According to DFT-PBEsol, the (100) surface of CrTaO4 (Pmn21) (9.1 Å film) has a surface energy per unit area of 1.3 J/m². According to PBE0@PBE, rhombohedral NaBiTe2 (R3m) has a calculated minimum direct band gap of 2.193 eV. According to rigid-ion Morse (force field), tetragonal Ba2ZrTiO6 (P4/mmm) has an enthalpy of mixing ΔH_mix from the Pm-3m end members BaTiO3 and BaZrO3 of -2.592 meV atom⁻¹. At the DFT-PBEsol level, the point defect Ga_Si in orthorhombic platinum monosilicide (Pnma) (6.25% Ga) shows an average DOS within approximately ±0.4 eV of the Fermi level of 0.227 states/eV per atom. At the DFT-PBE level, the rhombohedral CoCuSi4(11-20) surface (R-3m) (5.8 Å film) (remark: doubtful) shows an average DOS within approximately ±0.2 eV of the Fermi level of 0.512 states/eV per atom. At the hybrid DFT (HSE06) level, the point defect Ti_Y in rhombohedral LiYS2 (R-3m) (25% Ti) (remark: doubtful: the step to a band edge, which was taken from another method's bands, may not hold here) shows a calculated maximum gap around the Fermi energy of 1.512 eV and a calculated energy gap between occupied and unoccupied states of 1.512 eV. According to RPBE, the (100) surface of SnSi2Ge3 (I-4m2) (4.0 Å film, hydrogen-capped) has an IP of 4.6 eV. According to hybrid DFT (HSE06), a two-dimensional crystal of ZrSSe has an IP of 6.3 eV. According to DFT-PBE, the trigonal Al2PAs(11-20) surface (P3m1) (9.8 Å film) has an IP of 5.7 eV. At the HSE06@PBE level, the trigonal MgZnO2(11-20) surface (P3m1) (8.2 Å film) shows a calculated minimum direct band gap of 3.792 eV. Experimentally, MgZnO2 (alloy, P63mc) has a band gap of 4.5 eV (film). According to SevenNet-0 (machine-learned potential), the neutral point defect V_Ti in hexagonal Hf3Ti2Ga3 (P6_3/mcm) (32-atom cell, from the pure elements) has an E_f of 1.8 eV. At the hybrid DFT (HSE06) level, a thin film exposing the (001) face of cuprous sulfide (about 8 Å thick, with Ag for the outermost Cu) shows an IP of 4.2 eV.